DFT results

compound; space group; case; measured; functional; remark; result
Te; -; (100)-cut slab, film thickness ~11 Å; -; GGA-PBEsol; doubtful; density of states within about 0.2 eV of the Fermi energy 0.510 states/eV per atom
SnPbS₂; -; isolated sheet; -; GGA-PBE; -; average two-dimensional elastic modulus E2D 49.52 N/m
TlBS₃ (010); P2₁/c; d_slab = 11.8 Å; -; r2SCAN+rVV10; -; VBM depth below vacuum 4.94 eV
rock salt MgO (110); -; d_slab = 6.0 Å; MgO (Fm-3m): electron affinity = 1 eV; PBE+D3(BJ); -; electron affinity χ 2.77 eV
Sc2VN3; P-3m1; (10-10) surface, 5.2 Å film; -; MACE-MPA-0 (machine-learned potential); -; specific surface energy 1.94 J/m2
AlIn5TeSe3S2; -; sheet; -; GGA-PBE; -; theoretical band gap 1.50 eV
Pt₃Co₂Ru₂Ge₂Si₂; P3m1; -; -; MACE-MPA-0 (machine-learned potential); -; max. Γ phonon freq. (computed cell) 362.1 cm^-1
Co2NiSi6; P-3m1; Li substituting for Ni, 1 in 4; -; GGA-PBE; doubtful: it includes the strain energy of another functional's geometry; substitution energy E_sub 2.61 eV
InCuSSe (11-20); P3m1; d_slab = 4.0 Å; bulk InCuSSe (alloy, I-42d): band gap = 1.2 eV; GGA-PBE; -; theoretical direct gap Eg,dir 0.969 eV
hcp Ni (10-10); P6₃/mmc; d_slab = 4.3 Å; -; GGA-PBE; -; "density of states within about 0.2 eV of the Fermi energy 2.063 states/eV per atom; spin polarisation near the Fermi level -82.56 %; maximum spin magnetic moment on a single atom 0.793 Bohr magnetons"
CoAgAl2; P4/mmm; (110) surface, 8.1 Å film; -; GGA-PBEsol; -; work function 4.78 eV
ordered W₀.₅Mo₀.₅N; P3m1; Cl on the N site (site 3 of 4), 1/16 substitution; -; GGA-PBE; -; density of states within about 0.4 eV of the Fermi energy 0.436 states/eV per atom
CdHg₂Pr; Fm-3m; Al on the Hg site, 25% Al substitution; -; LDA (VWN); not the ground state; "density of states within about 0.4 eV of the Fermi energy 2.209 states/eV per atom; spin polarisation near the Fermi level 79.68 %; total magnetization of the cell 4.682 Bohr magnetons; maximum spin magnetic moment on a single atom 2.142 Bohr magnetons"
rock salt PbTe; -; Bi on the Te site, 1/16 substitution; -; rev-vdW-DF2; doubtful; substitution energy E_sub 1.49 eV
TiCs₂PCl; P-6m2; Se on the P site, 1/7 substitution; -; GGA-PBEsol; -; "density of states within about 0.4 eV of the Fermi energy 0.577 states/eV per atom; spin polarisation near the Fermi level 67.53 %; total magnetization of the cell 14.21 Bohr magnetons; maximum spin magnetic moment on a single atom 1.206 Bohr magnetons"
orthorhombic SnCd₂O₄ (010); -; d_slab = 5.0 Å; -; LDA; -; VBM depth below vacuum 6.04 eV